First-principles data

When Pb3MgO4 in P4/mmm is calculated with LDA (remark: doubtful: the cell is unstable against strain in DFT), the stiffness matrix element C11 is 174.5 GPa, the stiffness matrix element C12 is 74.70 GPa, the stiffness matrix element C13 is 46.61 GPa, the stiffness matrix element C33 is 35.45 GPa and the stiffness matrix element C44 is -19.24 GPa. When an ultrathin sheet of TaMo3Se8 is calculated with r²SCAN, the theoretical band gap is 0.0 eV. We ran MACE-MPA-0 (machine-learned potential) on ordered ZnSe0.5Te0.5 in P3m1, #156 (sheared by +1.5% between the [1-100] and [0001] axes) (remark: without LO-TO splitting) and found that its ω_max(Γ) is 190 1/cm. We ran r²SCAN on CsSnBrI2 perovskite in P4/mmm and found that its ρ_calc is 4.276 g/cc, its average nearest-neighbor distance ⟨d_NN⟩ is 3.265 Å, its unit-cell edge length a is 6.264 Å, its lattice parameter c is 5.793 Å and its Sn-site bond length averaged over the 6 nearest neighbours is 3.054 Å. We ran rigid-ion Morse (force field) on GeSi2O6 in C2, #5 ((001) in-plane biaxial strain of -1.6%) and found that its cell volume per atom is 13 Å³/atom. When ZrSnO4 in C2, #5 is calculated with GGA-PBEsol, the unit-cell edge length a is 10.37 Å, the b-axis length is 5.820 Å, the lattice parameter c is 10.03 Å, the ρ_calc is 3.010 g/cc, the average nearest-neighbor distance ⟨d_NN⟩ is 1.944 Å and the lattice angle β of the conventional cell is 92.40 deg. When Ge3Si in R3m (+1.2% shear strain between [0001] and [11-20]) is calculated with GGA-PBEsol, the strain energy is 0.469 meV/atom and the τ_shear is 0.567 GPa. When ordered InGa0.5Al0.5O3 in R3, #146 is calculated with GGA-PBEsol, the VRH shear modulus G is 82.70 GPa, the Hill Young's modulus E_H is 217.4 GPa, the stiffness matrix element C11 is 340.1 GPa, the stiffness matrix element C12 is 167.6 GPa and the stiffness matrix element C13 is 121.2 GPa. We ran EAM (force field) on W4Mo3 in Fmm2, #42 (-1% [010] uniaxial strain) and found that its cell volume per atom is 16 Å³/atom. When Ba2BiTaO6 in I4/m, #87 is calculated with GGA-PBE, the ΔE_f is -2.5 eV/atom. When aluminium nitride (AlN) (uniaxial ε_[11-20] = +3.6%, ε_⊥ = 0) is calculated with GGA-PBE (remark: without LO-TO splitting), the ω_max(Γ) is 685 1/cm. As measured, AlN (F-43m) has a highest zone-centre phonon of 646 cm⁻¹ (film, infrared spectroscopic ellipsometry). We ran r2SCAN+rVV10 on GeSi4C4Sn in P3m1 (at 2 GPa) and found that its cell volume per atom is 13 Å³/atom. We ran r²SCAN on magnesium germanium nitride (MgGeN2) in R3m, #160 and found that its cell volume per atom is 12 Å³/atom. When TaNbRu2 in P4/mmm is calculated with GGA-PBEsol, the stiffness matrix element C13 is 214.1 GPa, the stiffness matrix element C33 is 357.4 GPa and the stiffness matrix element C44 is 61.84 GPa. When In2Au2O3S3 in C2, #5 is calculated with SevenNet-0 (machine-learned potential), the compression modulus is 30 GPa. We ran GGA-PBE on GaVC2 in P3m1 (-0.75% uniaxial strain along [0001]) and found that its average lateral strain is 0.172 %. When ordered In0.8Al0.2P0.6As0.4 in R3m, #160 ((0001) in-plane biaxial strain of -2.4%) is calculated with MACE-MPA-0 (machine-learned potential), the cell volume per atom is 26 Å³/atom. We ran MACE-MPA-0 (machine-learned potential) on CoNi2Fe2 in I4/mmm, #139 (remark: without LO-TO splitting) and found that its ω_max(Γ) is 259 1/cm. We ran PET-OMat-S (machine-learned potential) on ZrTa5C6 in P-3m1, #164 ((0001) in-plane biaxial strain of -1%) and found that its cell volume per atom is 11 Å³/atom. We ran WC on TiCrB3 in Cmcm, #63 and found that its theoretical band gap is 0.0 eV. When ordered Al0.5Ga0.5As in P-4m2, #115 ((001) in-plane biaxial strain of +1.6%) is calculated with GW (G0W0 from PBE), the theoretical band gap is 1.6 eV. When Hg3BN3 in P4/mmm, #123 is calculated with PET-OMat-S (machine-learned potential), the ΔE_f is 0.7 eV/atom. We ran GGA-PBEsol on an ultrathin sheet of NiPtO4 (under an in-plane biaxial strain of +1%) and found that its ionization potential is 7.3 eV. When HfNi2Si2 in I4/mmm, #139 is calculated with GGA-PBE, the cell volume per atom is 14 Å³/atom. When Zr2RuNb2N5 in R3m, #160 is calculated with WC (remark: doubtful), the average DOS within approximately ±0.2 eV of the Fermi level is 0.279 states/eV per atom. We ran GGA-PBEsol on PtNiGeSi in Pm (-1% biaxial strain in the (100) plane) and found that its average DOS within approximately ±0.2 eV of the Fermi level is 0.246 states/eV per atom and its mean biaxial stress (tension positive) is -2.623 GPa. When K3CrF7 in P4/mbm, #127 is calculated with SevenNet-l3i5 (machine-learned potential), the lowest zone-center optical phonon frequency (negative if imaginary) is -58.45 1/cm. When Al2In2BiAs2Sb in Pmm2, #25 (-2% [010] uniaxial strain) is calculated with LDA, the strain energy is 2.551 meV/atom and the uniaxial tensile stress (negative in compression) is -1.382 GPa. When InGaO3 in R3c, #161 is calculated with AM05, the m_h* (harmonic average over directions) is 1.530 m0. We ran LDA on MgMnSeTe in Pmm2, #25 and found that its m_h* (harmonic average over directions) is 0.771 m0 and its highest spin moment of any atom is 4.459 μB. When HgSiN2 in P-6m2, #187 is calculated with optB86b-vdW, the cell volume per atom is 15 Å³/atom. We ran GGA-PBEsol on Sn2CGe in P3m1, #156 and found that its ΔE_f is 0.6 eV/atom.